First-principles data

indium gallium phosphide (InGa6P7) (space group R3m, no. 160), Pb_Ga center (site 1 of 6), substitution level 1/18 by B1WC => calculated maximum bandgap in the neighbourhood of the Fermi energy 0.672 eV, total spin moment ms of the cell 0.999 μB, max. atomic spin moment ms 0.114 μB
Ti3Ni2Au3 (space group P-62m) by HSE06 (remark: doubtful: the average over energy may be far from the value at the Fermi level itself, and can even change the other way) => density of electronic states g(E) within roughly 0.4 eV on either side of the Fermi level 0.472 states/eV per atom
Ga2PAs (space group P1, no. 1), Sn_Ga center (site 3 of 4), +2% biaxial strain in the (010) plane (cubic {110}), 1 in 16 substituted by HSE06 => calculated maximum bandgap in the neighbourhood of the Fermi energy 1.450 eV, calculated energy gap between occupied and unoccupied states 0.000 eV [lab value: undoped Ga2PAs (alloy, F-43m): band gap = 2.0 eV (300 K)]
PbAl2ZrO6 (space group P-3m1), (10-10) surface, 11.9 Å film by PBEsol => IP 4.93 eV
thallium copper hafnium sulfide (TlCuHfS3) (space group Cmcm, no. 63), (110) facet, slab thickness = 3.5 Å by PBEsol => IP 4.50 eV
lanthanum molybdenum oxide (LaMoO4) (space group C2/c, no. 15), (010) facet, slab thickness = 11.4 Å by HSE06 => IP 4.12 eV
In2GaP2Sb (space group Cm), (010) surface, 6.3 Å film by SCAN+rVV10 => EA 4.58 eV
HfIr5Al4 intermetallic (space group P4/mmm, no. 123) by PBEsol => formation energy per atom -0.94 eV atom⁻¹
Au2Ni3Sn2 intermetallic (space group R-3m, no. 166), V_Ni (q = 0) center (14-fold site), 28 atoms per supercell, pure elements as reference by r²SCAN => formation enthalpy -0.05 eV
HfAuIn intermetallic (space group Cmcm, no. 63) by r²SCAN+SOC => density of electronic states g(E) within roughly 0.2 eV on either side of the Fermi level 0.361 states/eV per atom
Cd3Mg2S2Se3 (space group Cm, no. 8), Cu_Mg center (next to 1 S and 3 Se), substitution level 1/6 by DD-RSH-CAM (remark: doubtful: a hybrid seldom loses a moment, so this one has probably kept a false state from its start) => calculated maximum bandgap in the neighbourhood of the Fermi energy 1.302 eV, calculated energy gap between occupied and unoccupied states 0.000 eV, total spin moment ms of the cell 0.000 μB, max. atomic spin moment ms 0.243 μB
Hf4SSe4Te3 (space group P1, no. 1), Zr_Hf center (next to 2 Se and 4 Te), substitution level 1/8 by r²SCAN+D3(BJ) => density of electronic states g(E) within roughly 0.4 eV on either side of the Fermi level 0.175 states/eV per atom